DFT results

| Crystal | Space group | System | Theory | Remark | Result | expt. |
|---|---|---|---|---|---|---|
| SnCd₃As₂Te₂ | Pmc2₁, #26 | - | r²SCAN+rVV10 | - | shear elastic modulus 14 GPa; modulus of elasticity 36 GPa | - |
| LiLaGe | Pnma | - | HSE06 | - | enthalpy of formation -0.78 eV per atom | - |
| intermetallic Lu₂IrIn₈ | P4/mmm, #123 | spin-restricted | r2SCAN | - | mean atomic volume 22.9 Å3/atom | - |
| CrO2 | I41/amd | - | r²SCAN+U | - | maximum local moment m_max 1.89 μB; μ0M 0.74 T; modulus of the electron spin polarization P(EF) 100 %; energy gain of the FM state over the most stable alternative spin configuration 92.5 meV per magnetic atom | CrO2 (rutile, P42/mnm): saturation magnetisation = 0.647 T (293 K) |
| K2LiFe3Se4 | C2/c | - | r2SCAN | - | mean atomic volume 22.3 Å3/atom | - |
| yttrium copper silicide (YCuSi) | P6₃/mmc, #194 | - | PBEsol | - | calculated band gap 0.00 eV | - |
| CdCN₂ | R3, #146 | - | r²SCAN+rVV10 | the crystal is unstable | energy liberated on incorporation of O₂ 5.47 eV per molecule | - |
| sodium europium osmium phosphide (NaEuOs₄P₄) | Cmmm, #65 | - | r2SCAN | - | maximum local moment m_max 6.71 μB; μ0M 0.47 T; modulus of the electron spin polarization P(EF) 18 %; energy gain of the FM state over the most stable alternative spin configuration 1 meV per magnetic atom | - |
| Y4Pt3Sb4 | P-43m | - | PBE | - | mean atomic volume 25.3 Å3/atom | - |
| ScHfMoReC4 | P3m1 | - | r2SCAN | - | theoretical density 10.45 g cm⁻³; signed distance to the hull of all other phases (positive above) 44 meV/atom; cohesive energy 7.24 eV per atom; density of states at the Fermi level 0.06 per eV per atom | - |
| MgFe2O4 | P-3m1 | - | r²SCAN+rVV10 | - | mean atomic volume 11.1 Å3/atom | MgFe2O4 (P4122): volume = 9.98 Å³/atom (diffraction) |
| intermetallic SrAuSn₃ | I4mm, #107 | - | r2SCAN | - | theoretical density 7.66 g cm⁻³; signed distance to the hull of all other phases (positive above) 46 meV/atom; cohesive energy 3.44 eV per atom; density of states at the Fermi level 0.27 per eV per atom | - |